First-principles data

| crystal | symmetry | system | method | result | experimental value |
|---|---|---|---|---|---|
| MgAl₂BiSbTe | P3m1, no. 156 | - | HSE06 | calculated minimum direct energy gap 1.20 eV | - |
| Li2ScMgSnSb | R3m | - | HSE06 | ΔEf -0.6 eV atom⁻¹ | - |
| Mg₃Bi₂ (magnesium bismuthide) | I4̄2d, no. 122 | temperature: 900, bands: hse06, carriers: holes, doping: 19 | phonons at Γ and the response to a field (r²SCAN) | εs (AMSET input) 15.7; effective polar phonon frequency in energy units 27 meV | - |
| Zr2CH2 | P-3m1 | spin-orbit: if heavy | r²SCAN | phonon-limited resistivity at 300 K along the most conductive direction (r2SCAN, with any spin-orbit correction) 7.92 uOhm cm; ratio of worst-direction to best-direction resistivity in r2SCAN, after any SOC correction 1.04; ρph(77 K) from Ziman's formula (r2SCAN, with any SOC correction) 0.60 uOhm cm; temperature coefficient of the phonon-limited resistivity at 300 K 0.478 % per K; r2SCAN Drude scattering time τ of electrons at 300 K, including any SOC correction 32.4 fs; r²SCAN intraband plasma frequency with spin-orbit coupling correction, if any 4.34 eV | - |
| ordered Cd₀.₅Zn₀.₅Sb₂ | P4₁, no. 76 | temperature: 600, bands: hse06, doping: 19 | Boltzmann transport at a constant relaxation time (r²SCAN's bands fitted to HSE06's, with spin-orbit coupling) | thermoelectric power from the band structure alone for 10¹⁹ holes/cm³ at 600 K 374 μV K⁻¹; m*_cond (10¹⁹ holes/cm³, 600 K) 0.97 mₑ; p-type complexity factor Nv*K* at 600 K and p = 10¹⁹ cm⁻³ 0.9; power factor S²σ at optimal hole doping at 600 K for a relaxation time of 10 fs 9.8 μW/(cm K²); doping-optimized p-type power factor along the most favorable axis at 600 K for a 10 fs scattering time 12.3 μW/(cm K²); ratio of the maximum p-type power factor along the best axis to the worst-axis power factor at the same carrier concentration and 600 K 2.6 | - |
| Mn₄Ni₃As₄ | P4̄3m, no. 215 | - | r²SCAN | volume 15 Å³ per atom | - |
| InGa₇Se₁₁ | P1, no. 1 | - | TASK | calculated min. direct gap minus Eg (TASK mGGA) 0.08 eV | - |
| Bi₂O(SeO₄)₂ | P1̄, no. 2 | - | r²SCAN | volume 15 Å³ per atom | - |
| Lu2CoMnO6 | P21/c | - | r²SCAN+U | calculated band gap Eg 1.9 eV | - |
| LaInBiSb | P21/m | spin-orbit: if heavy | the Boltzmann equation for a metal (r²SCAN, scaled by Ziman's formula, with PBEsol's spin-orbit correction) | ρph(77 K) from Ziman's formula (r2SCAN, with any SOC correction) 9.01 uOhm cm | - |
| D019 ZrNi3 | P63/mmc | - | r²SCAN | volume 13 Å³ per atom | volume 13.13 Å³/atom (diffraction) |
| KNaCu6S4 | P-3m1 | - | r²SCAN+rVV10 | volume 21 Å³ per atom | - |